Computed values

crystal & space group & system & method & remark & result & measured \\
\hline
SrTi(PO4)2 & C2/c & electrons & HSE06+SOC & - & Seebeck coefficient at 600 K (doping 1e+18 per cm³) -785 μV/K; Seebeck coefficient at 600 K (doping 1e+19 per cm³) -587 μV/K; Seebeck coefficient at 600 K (doping 1e+20 per cm³) -388 μV/K; Seebeck coefficient at 600 K (doping 1e+21 per cm³) -185 μV/K & - \\
InAl2As3 & Cc & - & r²SCAN+rVV10 & - & mean on site force constant (In) 140 N/m; mean on site force constant (Al) 158 N/m; mean on site force constant (As) 170 N/m & - \\
monoclinic Na₂NiV₂O₄F₆·2H₂O & P2₁/c, #14 & - & r²SCAN+U & - & rms displacement along one axis at 0 K (Na) 0.068 Å; rms displacement along one axis at 0 K (Ni) 0.043 Å; rms displacement along one axis at 0 K (V) 0.040 Å; rms displacement along one axis at 0 K (O) 0.066 Å; rms displacement along one axis at 0 K (H) 0.155 Å; rms displacement along one axis at 0 K (F) 0.064 Å & - \\
1T-zirconium(IV) sulfide & - & - & r²SCAN+rVV10 & without LO-TO splitting & highest zone-center phonon frequency 328 cm⁻¹ & highest zone-centre phonon 334 cm⁻¹ (1T trigonal, 300 K, micro-Raman spectroscopy) \\
chopinite Mg3(PO4)2 & P21/c & - & DFT-r2SCAN & - & electron Frohlich coupling 2.07; electron polaron binding 172 meV; electron polaron mass 0.71 m_e; hole Frohlich coupling 8.97; mean longitudinal polar phonon 81 meV & - \\
triclinic CaBi₂B₄O₁₀ & P1̄, #2 & n-type carriers & HSE06+SOC & - & Seebeck coefficient at 900 K (doping 1e+18 per cm³) -727 μV/K; Seebeck coefficient at 900 K (doping 1e+19 per cm³) -529 μV/K; Seebeck coefficient at 900 K (doping 1e+20 per cm³) -330 μV/K; Seebeck coefficient at 900 K (doping 1e+21 per cm³) -125 μV/K & - \\
AgAlS2 & R-3m & - & DFT-r2SCAN & without LO-TO splitting & highest zone-center phonon frequency 463 cm⁻¹ & - \\
Co2Mn3O8 & Pmn21 & - & r²SCAN+U and PBEsol+U & - & largest longitudinal e 0.30 C/m²; largest longitudinal d 1.7 pC/N; largest shear d 3.0 pC/N; size of hydrostatic d 1.2 pC/N; largest longitudinal g 16.3 mV m/N; largest thickness coupling k2 0.4 % & - \\